{"formula": "In4NPAs2", "sg": "P1", "case": "P1 order with 50% unlike pairs", "xc": "GGA-PBE", "remark": "doubtful: it relaxed to a cell whose proportions differ from the given one's by over 8%", "energy relative to the Cm order with 46% unlike pairs [meV/atom]": -8.872}
{"formula": "monoclinic Mo2V2S7Se", "sg": "#6", "xc": "revPBE", "net moment [μB/atom]": 0.12}
{"formula": "monoclinic Cd3HgSe4", "sg": "#8", "xc": "HSE06", "calculated smallest direct gap [eV]": 0.808}
{"formula": "trigonal Bi5SbSe2Te7", "sg": "#156", "xc": "rVV10", "lowest optical phonon at the zone centre (negative if imaginary) [cm⁻¹]": 15.35}
{"formula": "trigonal MoSSe", "sg": "#156", "case": "+3% biaxial strain parallel to (0001)", "xc": "LDA", "calculated smallest direct gap [eV]": 0.560}
{"formula": "monoclinic RuNi3Ge2Si2", "sg": "#6", "xc": "GGA-PBEsol", "density of states within about 0.2 eV of the Fermi level [states/eV per atom]": 0.250}
{"formula": "KNaPbN2", "sg": "P-4m2", "case": "+1.5% uniaxial strain along [110]", "xc": "GGA-PBE", "volume [Å³/atom]": 21.9}
{"formula": "LaFeO3", "sg": "Pm-3m", "case": "at 1.5 GPa", "xc": "GGA-PBEsol", "volume [Å³/atom]": 10.9, "measured": "LaFeO3 (Pnma) at ambient pressure: volume = 12.11 Å³/atom (diffraction)"}
{"formula": "Pb4SeS3", "sg": "Pm-3m", "case": "+2.4% biaxial strain in the (001) plane", "xc": "GGA-PBE", "remark": "without LO-TO splitting", "top optical phonon [cm-1]": 108}
{"formula": "hexagonal Lu2O3", "xc": "GGA-PBEsol", "calculated band gap [eV]": 3.76, "measured": "Lu2O3 (cubic, Ia-3): band gap = 5.8 eV"}
{"formula": "TaNbRu2", "sg": "P4/mmm", "case": "+1.5% biaxial strain in the (100) plane", "xc": "GGA-PBEsol", "remark": "doubtful", "mean Fermi velocity [10⁵ m/s]": 3.827, "energy relative to the unstrained cell [meV/atom]": 8.750}
{"formula": "rhombohedral Cd5S2Se2Te", "sg": "#160", "xc": "PET-OMat-S (machine-learned potential)", "volume [Å³/atom]": 29.6}
{"formula": "BaFe2HfO6", "sg": "R32", "xc": "MACE-MPA-0 (machine-learned potential)", "lowest optical phonon at the zone centre (negative if imaginary) [cm⁻¹]": -231.9}
{"formula": "monoclinic Cu3GeO4", "sg": "#8", "xc": "GGA-PBE", "density of states within about 0.2 eV of the Fermi level [states/eV per atom]": 0.685, "spin polarisation near the Fermi level [%]": -5.08, "largest spin moment on one atom [μB]": 0.401}
{"formula": "SnSeTe", "case": "sheet", "xc": "r²SCAN", "density of states within about 0.2 eV of the Fermi level [states/eV per atom]": 0.580}
{"formula": "trigonal ScGaAlN3", "sg": "#156", "xc": "PET-MAD-S 1.6 (machine-learned potential)", "bulk modulus [GPa]": 237}
{"formula": "body-centered cubic Au", "xc": "GGA-PBEsol", "density of states within about 0.2 eV of the Fermi level [states/eV per atom]": 0.281, "mean Fermi velocity [10⁵ m/s]": 14.03, "elastic constant C11 [GPa]": 165.4, "elastic constant C12 [GPa]": 175.4, "elastic constant C44 [GPa]": 70.75}
{"formula": "W2S3Se", "case": "sheet", "xc": "PBE0@PBE", "calculated smallest direct gap [eV]": 3.019}
{"formula": "orthorhombic NaYIr5Ag5", "sg": "#35", "case": "at a pressure of 3 GPa", "xc": "GGA-PBE", "density of states within about 0.4 eV of the Fermi level [states/eV per atom]": 0.625}
{"formula": "trigonal Ti5NbN6", "sg": "#164", "case": "under uniaxial strain of +2.25% in the [1-100] direction", "xc": "r²SCAN", "density of states within about 0.4 eV of the Fermi level [states/eV per atom]": 0.436, "energy relative to the unstrained cell [meV/atom]": 6.228, "uniaxial stress, positive in tension [GPa]": 9.118}
{"formula": "orthorhombic InBPAs", "sg": "#25", "xc": "GGA-PBEsol", "shear modulus (Hill average) [GPa]": 41.44, "Young's modulus (Hill average) [GPa]": 107.7}
{"formula": "tetragonal MnCoRh6", "sg": "#123", "case": "in the MnCoPt6 lattice", "xc": "LDA (VWN)", "density of states within about 0.2 eV of the Fermi level [states/eV per atom]": 1.673, "spin polarisation near the Fermi level [%]": 26.50, "largest spin moment on one atom [μB]": 3.410}
{"formula": "Pb2AlBiO6", "sg": "Fm-3m", "case": "at 8 GPa", "xc": "revPBE", "hole mass (harmonic mean over directions) [m_e]": 0.811}
{"formula": "Ta2Co", "sg": "I4/mcm", "xc": "GGA-PBE", "volume [Å³/atom]": 15.6, "measured": "volume = 15.49 Å³/atom (diffraction)"}